First-principles data

LDA gives K2H2Se in C2/c (remark: doubtful) a hole mass (harmonic mean over directions) of 2.514 m_e.
HISS predicts that Al2CuTi in R3m has a density of states within about 0.2 eV of the Fermi level of 0.316 states/eV per atom.
LDA predicts that GePb2Te3 in P-3m1 has a formation energy of -0.25 eV/atom.
r2SCAN predicts that Ba3GaO5 in I4/mcm has a volume of 17.2 Å³/atom.
LDA gives AlGa6P5As2 in R3m a computed band gap of 1.07 eV.
PBEsol predicts that Ag3As11 in Cm (-2% biaxial strain in the (001) plane) (remark: without LO-TO splitting) has a highest zone-center phonon frequency of 273 cm-1.
r2SCAN gives SnGaLi in Fmmm a density of states within about 0.2 eV of the Fermi level of 0.246 states/eV per atom, a Drude plasma energy (mean over directions) of 3.804 eV and a resistivity times mean free path, ρλ (mean over directions) of 25.44 10⁻¹⁶ Ω m².
PBEsol predicts that Ge2Sn2S3Se in R3m (+2.25% shear strain between [1-100] and [0001]) has a lowest optical phonon at the zone centre (negative if imaginary) of 29.13 cm⁻¹.
r2SCAN gives TiZrMg2N4 in P2/m (remark: doubtful) a mean electron effective mass of 0.44 m_e.
HSE06 gives Ga2In2Ba in I4/mmm (at 4 GPa) (remark: without LO-TO splitting) a highest zone-center phonon frequency of 238 cm-1.
LDA gives H2AlCl5 in P1 a formation energy of -1.18 eV/atom.
r2SCAN gives ZnIn2Zr3 in P4/mmm a resistivity times mean free path, ρλ (along c) of 65.48 10⁻¹⁶ Ω m².
rev-vdW-DF2 gives Zn2TiSnO6 in R3 (remark: doubtful: it includes the strain energy of another functional's geometry) a formation energy of -2.11 eV/atom.
PBEsol gives Sc3LaN4 in P4/mmm an elastic constant C33 of 307.3 GPa, an elastic constant C44 of 107.8 GPa, a Poisson's ratio (Hill average) of 0.233, a longitudinal speed of sound in a polycrystal of 7.541 km/s, a transverse speed of sound in a polycrystal of 4.451 km/s and an elastic Debye temperature of 622.6 K.
HSE06+D3(BJ) gives ZrHf2Se5Te in Cm (remark: doubtful: it includes the strain energy of another functional's geometry) a formation energy of -1.43 eV/atom.
r2SCAN predicts that Hg2MgS3 in Immm has a density of 7.165 g/cm³, a mean distance to the nearest neighbour of 2.661 Å, a lattice constant a of 3.867 Å, a lattice constant b of 5.334 Å, a lattice constant c of 11.72 Å and a mean distance from the Hg site to its 6 nearest neighbours of 2.756 Å.
r2SCAN gives zircon-type VYO4 a lowest optical phonon at the zone centre (negative if imaginary) of 92.48 cm⁻¹, a mean lattice thermal conductivity at 300 K of 9.415 W/(m K), a lattice thermal conductivity across the c axis at 300 K of 8.257 W/(m K), a lattice thermal conductivity along the c axis at 300 K of 11.73 W/(m K) and a mean lattice thermal conductivity at 300 K with a single isotope of each element of 9.425 W/(m K). In experiments on it, the thermal conductivity is 7 W/(m K) (single crystal, along a, undoped, approximate literature average), the thermal conductivity is 8.9 W/(m K) (in the basal plane, 295 K, quasi-one-dimensional flash method) and the thermal conductivity is 12.1 W/(m K) (along c, 295 K, quasi-one-dimensional flash method).
HSE06 gives TaCs3S2Se2 in Fmm2 (-1% biaxial strain in the (001) plane) a lattice constant a of 10.66 Å, a lattice constant b of 13.26 Å, a lattice constant c of 8.944 Å, a density of 4.210 g/cm³, a mean distance to the nearest neighbour of 2.756 Å and a shortest distance from S to its first shell of neighbours of 2.252 Å.
PET-OMat-S (machine-learned potential) predicts that MgNiSc in P-62m (remark: without LO-TO splitting) has a highest zone-center phonon frequency of 318 cm-1.
PBEsol predicts that CaPb3Ga4O10 in P1 has a hole mass (harmonic mean over directions) of 1.398 m_e, a shear modulus (Hill average) of 46.52 GPa, a Young's modulus (Hill average) of 123.1 GPa, a highest zone-centre vibration of the computed cell of 739.3 cm⁻¹, an energy of mixing from Ca2Ga2O5 and Pb2Ga2O5 in the Ima2 structure of 3.071 meV/atom and a Poisson's ratio (Hill average) of 0.323.
HSE06 gives Au4Cr in C2/m (+4.5% biaxial strain in the (001) plane, other dimensions held) a computed band gap of 0.00 eV.
PBEsol gives Al2GaP3 in I-4m2 (+2% biaxial strain in the (001) plane, other dimensions held) an energy relative to the unstrained cell of 9.229 meV/atom and a mean in-plane stress, positive in tension of 3.572 GPa.
mTASK predicts that palmierite-type V2Ba3O8 has a computed smallest direct gap of 4.995 eV. Measurements on it find a band gap of 3.8 eV (powder, diffuse reflectance).
LDA predicts that cubic MgO2 has a shear modulus (Hill average) of 93.48 GPa, a Young's modulus (Hill average) of 233.1 GPa, an elastic constant C11 of 288.8 GPa, an elastic constant C12 of 85.73 GPa and an elastic constant C44 of 88.46 GPa.